GGA-PBE predicts that a (010) slab of alumotantite (TaAlO4) (16.9 Å thick) (remark: doubtful: it includes the strain energy of another functional's geometry) has a surface energy σ of 1.37 J m⁻².

SevenNet-l3i5+D3(BJ) (machine-learned potential) predicts that Zn2BeF6 (C222, orthorhombic) (remark: doubtful: the cell and its end members may not have kept one structure) has a mixing energy relative to BeF2 and ZnF2 in the P6222 structure of -1.940 meV atom⁻¹.

HSE06@PBE predicts that the (010) surface of Ga3AlAs3Sb (Cm) (10.2 Å film) has an ionization potential (IP) of 5.22 eV.

r²SCAN gives WN2 (11-20) (P-6m2, hexagonal) (5.8 Å thick) a vacuum work function of 3.77 eV.

r²SCAN+rVV10 predicts that a sheet of Ge3Bi3Sb2AsSe12 (remark: doubtful) has an electron affinity of 4.76 eV.

HSEsol gives the Mg_Cu defect in AlInCu2O4 (P-3m1, trigonal) (site fraction 1/8) a theoretical largest gap near EF of 1.576 eV and a theoretical E_gap (HOMO-LUMO) of 0.000 eV.

GGA-PBE gives PdCo3Ge4 (C2/m, monoclinic) a heat of formation of -0.21 eV per atom.

GFN1-xTB (tight binding) gives ZrSSe (Imma, orthorhombic) a theoretical largest gap near EF of 0.424 eV and a theoretical E_gap (HOMO-LUMO) of 0.424 eV. In experiments on ZrSSe (alloy, P-3m1), the band gap is 1.32 eV (optical absorption).

rev-vdW-DF2 gives a sheet of NiMnP2S6 (C2, monoclinic) (1-layer-thick film) a maximum site-projected spin moment of 4.247 μB.

GGA-PBEsol predicts that the (001) surface of WCoB (Pnma) (9.8 Å film) has an average DOS within approximately ±0.2 eV of the Fermi level of 0.651 states/eV per atom.

GGA-PBEsol gives CrLi2F6 (100) (P42/mnm, tetragonal) (9.1 Å thick) a maximum site-projected spin moment of 1.599 μB.

LDA gives PtCo (R-3m, rhombohedral) a net magnetic moment μ of 1.04 μB/atom. Measurements on PtCo (tetragonal, P4/mmm) find a saturation moment per atom of 1.18 μB (low temperature).

GGA-PBEsol gives Zn3S2Se (P3m1, trigonal) a heat of formation of -0.76 eV per atom.

LAK gives Ga2In2N3As (Cm, monoclinic) an average DOS within approximately ±0.4 eV of the Fermi level of 0.099 states/eV per atom.

GGA-PBE gives Ta2HfO6 (11-20) (P-3m1, trigonal) (7.2 Å thick) (remark: doubtful: it includes the strain energy of another functional's geometry) a surface energy σ of 0.45 J m⁻².

TPSS predicts that the N_i^× defect in MoN (P63/mmc, hexagonal) (N-rich case, periodic cell with 32 atoms) (remark: doubtful: it includes the strain energy of another functional's geometry) has a defect formation energy of 4.92 eV.